Calculated properties

| Compound | Space group | System | Functional | Volume [Å³ per atom] | expt. |
|---|---|---|---|---|---|
| NdMg5As4 | P-3m1 | - | DFT (r2SCAN) | 22.2 | - |
| Ti4VOs2Cu | P4/mmm | spin polarisation off | DFT (r2SCAN) | 14.6 | - |
| Se6Br4 | C2/m | - | r²SCAN+D4 | 31.8 | - |
| Pa2MnSi4 | Amm2 | - | DFT (r2SCAN) | 18.1 | - |
| CrTe2 | R-3m | - | DFT (r2SCAN) | 27.5 | - |
| Nb2Br7F3 | C2 | - | r²SCAN+rVV10 | 28.6 | - |
| β-cristobalite-type GeO2 | I-42d | - | DFT-PBE | 16.8 | GeO2 (P42/mnm): volume = 9.21 Å³/atom (diffraction) |
| Te5O4F22 | I4/mmm | - | r²SCAN+rVV10 | 19.3 | Te5O4F22 (I41/a): volume = 15.81 Å³/atom (diffraction) |
| KBaTa2S6 | P-3 | - | DFT (r2SCAN) | 24.4 | - |
| TlBaAcCuO5 | P21 | - | DFT (r2SCAN) | 15.4 | - |
| UPS | I4mm | - | DFT (r2SCAN) | 20.4 | UPS (P4/nmm): volume = 19.34 Å³/atom (diffraction) |
| SrY2PdO5 | P4/mbm | - | r²SCAN+rVV10 | 13.3 | - |
| SrSiOS2 | P21 | - | DFT (r2SCAN) | 24.0 | - |
| cubic perovskite KZnF3 | Pm-3m | - | DFT-PBE | 14.1 | volume = 13.29 Å³/atom (diffraction) |
| Cs2UO4 | I4/mmm | - | DFT-PBE | 21.5 | - |
| KNaS | Fddd | - | HSEsol | 27.7 | - |
| rutile-type IrO2 | - | - | DFT-PBE | 10.9 | volume = 10.68 Å³/atom (diffraction) |
| TlBr | F-43m | - | r²SCAN+rVV10 | 49.6 | TlBr (Pm-3m): volume = 31.52 Å³/atom (diffraction) |
| MnNiIr2 | P4/mmm | - | DFT (r2SCAN) | 12.9 | - |
| Zr2NbCu | P4/nmm | - | r²SCAN+rVV10 | 18.8 | - |
| Na3AlF6 | Fm-3m | - | DFT (r2SCAN) | 12.2 | Na3AlF6 (P21/c): volume = 11.74 Å³/atom (diffraction) |
| CuCrO3 | Pnma | - | r²SCAN+U | 9.2 | - |
| ZrMn2Pt3Sb3 | Imm2 | - | DFT (r2SCAN) | 20.8 | - |
| ErPdB4 | Pmma | - | DFT (r2SCAN) | 10.8 | - |
| Zr3Ti2Ge3C | P63/mcm | - | DFT (r2SCAN) | 16.3 | - |
| Cs2PdAu2(CN)4 | P-1 | - | r²SCANh | 22.8 | - |
| ScTaC2 | R-3m | - | DFT-PBE | 11.7 | - |
| LaRhSe | P213 | - | r²SCAN+rVV10 | 22.7 | - |
| Ta3VO6 | P-1 | - | DFT-PBE | 13.3 | - |
| LuAuSe2 | R-3m | - | r²SCAN+rVV10 | 28.2 | - |
| CaNbVO6 | Cm | - | DFT (r2SCAN) | 13.0 | - |
| Eu2YAgSe4 | Cmmm | - | DFT (r2SCAN) | 26.7 | - |